Sn$_{2}$GeSi(11-20) surface [R3m], d$_{slab}$ = 6.4 Å, hydrogen termination
functional: HSE06
ionization potential (IP): 5.1 eV

FeS$_{2}$, (001) surface slab, thickness ≈ 8 Å, Te substituted for the outermost S
functional: HSEsol
ionization potential (IP): 5.3 eV

AsPTe$_{3}$ [C2/m], two-dimensional crystal, 1L
functional: PBE+D3(BJ)
ionization potential (IP): 4.4 eV

ZnTe [F-43m], (110) surface, 8.7 Å film
functional: HSE06@PBE
ionization potential (IP): 5.7 eV
expt.: ionisation energy 5.76 eV ((110) face)